First-principles data

Task: estimate the r2SCAN result for Sc4NbV3Si4 (space group I-42m).
Answer: enthalpy of formation -0.69 eV atom⁻¹

Q: What does CAM-B3LYP give for Hg2Zn4S5Se (space group R3m) (+1% biaxial strain in the (0001) plane)?
A: The calculated bandgap energy is 4.09 eV.

Q: What does PBEsol give for hexagonal MoGe₂ (space group P6₂22)?
A: The volume is 14.8 Å³/atom.
When MoGe2 (Pnma) is measured, the volume is 15.65 Å³/atom (diffraction).

Task: estimate the r2SCAN+D3(BJ)-ATM result for monoclinic Cs₄AuCuAs₂ (space group C2/m).
Answer: volume 34.9 Å³/atom

Task: estimate the WC result for orthorhombic SrS₂ (space group Immm).
Answer: volume 25.9 Å³/atom

Q: What does AM05 give for Si2CGe (space group P3m1) (+2.4% biaxial strain in the (0001) plane)?
A: The volume is 15.6 Å³/atom.

Task: estimate the SOGGA result for Rh4Cu (space group I4/m).
Answer: enthalpy of formation 0.05 eV atom⁻¹

Task: estimate the vdW-DF3-opt1 result for Cu6SnWSe4S4 (space group Imm2).
Answer: Cu₆SnWSe₈–Cu₆SnWS₈ mixing energy (F4̄3m endmembers as reference) 1.904 meV/atom

Q: What does AM05 give for Cd4S2SeTe (space group Cm) (remark: doubtful: it includes the strain energy of another functional's geometry)?
A: The enthalpy of formation is -0.50 eV atom⁻¹.

Q: What does HSEsol give for cubic Ti₆ZnSn (space group Pm3̄) (remark: without LO-TO splitting)?
A: The highest Γ-point phonon frequency is 362 cm^-1.

Task: estimate the GW (G₀W₀@HSE06) result for monoclinic Rb₂TeBr₄I₂ (space group C2/m).
Answer: calculated direct band gap 3.516 eV

Q: What does vdW-DF2 give for monoclinic ordered LiZnAs₀.₇₅P₀.₂₅ (space group Cm)?
A: The LiZnAs–LiZnP mixing energy (P63mc endmembers as reference) is 4.311 meV/atom.